In the lab, AlAs (F-43m) at ambient pressure shows an electron mass of 0.71 m_e (density-of-states, X minimum). When zincblende AlAs (F$\bar{4}$3m, No. 216) (at 1 GPa) is calculated with revPBE, the effective mass of electrons is 0.31 m0.
Experiment gives AlP (F-43m) a zone-centre TO phonon of 54.6 meV (300 K). We ran PBEsol on zincblende AlP (remark: without LO-TO splitting) and found that its highest-frequency Γ mode without LO–TO splitting is 435 cm-1.
We ran PBEsol on In2Ni (I4/mcm) and found that its electron-phonon resistivity at 300 K is 10.2 micro-ohm cm.
We ran PBEsol on ordered W$_{0.25}$Mo$_{0.75}$ (P4/mmm, No. 123) and found that its density ρ is 12.70 g cm⁻³, its mean distance to the closest neighbouring atom is 2.716 Å, its unit-cell edge length a is 4.435 Å, its length of lattice vector c is 3.135 Å and its mean bond length between the W site and its 8 nearest neighbours is 2.716 Å.
Experimentally, unstrained GeO2 (rutile, P42/mnm) has an optical gap of 5.35 eV (direct-allowed transition). We ran GW (G0W0@PBE) on rutile GeO2 (P42/mnm) (+4.5% biaxial strain in the (100) plane) and found that its calculated bandgap energy is 2.56 eV.
When PtS (P42/mmc) at ambient pressure is measured, the volume is 18.36 Å³/atom (diffraction). When PtS (P4$_2$/mmc, No. 131) (at 12 GPa) is calculated with PET-OMat-S (machine-learned potential), the V/N is 17.4 Å3/atom.
When NiBiSe (P2$_1$3, No. 198) is calculated with PBEsol, the Poisson's ratio ν$_H$ in the Hill approximation is 0.299, the polycrystalline longitudinal elastic wave velocity v$_l$ is 4.021 km/s, the transverse sound velocity v$_t$ of the polycrystalline aggregate is 2.152 km/s and the Debye temperature Θ$_D$ from the average sound velocity is 266.4 K.
Experimentally, unstrained Mg2Si (Fm-3m) has a smallest direct gap of 2.17 eV (roughly, at 77 K, by reflectivity). When antifluorite Mg$_2$Si (+1.5% uniaxial strain along [001]) is calculated with PBE, the calculated smallest valence-to-conduction band gap at the same k-point is 1.870 eV.
In experiments on PbSe (rocksalt, Fm-3m) at ambient pressure, the smallest direct gap is 0.29 eV (300 K, direct). When rocksalt PbSe (Fm$\bar{3}$m, No. 225) (at 2 GPa) is calculated with GW (G0W0@PBEsol), the calculated smallest valence-to-conduction band gap at the same k-point is 0.595 eV.
When RhRu$_3$ (P$\bar{6}$m2, No. 187) is calculated with MACE-MPA-0 (machine-learned potential), the elastic stiffness coefficient c$_{44}$ is 161.2 GPa, the Poisson's ratio ν$_H$ in the Hill approximation is 0.261, the polycrystalline longitudinal elastic wave velocity v$_l$ is 6.992 km/s, the transverse sound velocity v$_t$ of the polycrystalline aggregate is 3.979 km/s and the Debye temperature Θ$_D$ from the average sound velocity is 547.5 K.
Experimentally, SrMoO4 (I41/a) has a volume of 14.59 Å³/atom (diffraction). We ran r²SCAN on scheelite-type SrMoO$_4$ and found that its V/N is 14.7 Å3/atom.
We ran PBE on CsCl-type MgPd (Pm-3m) and found that its enthalpy of formation is -0.71 eV/atom.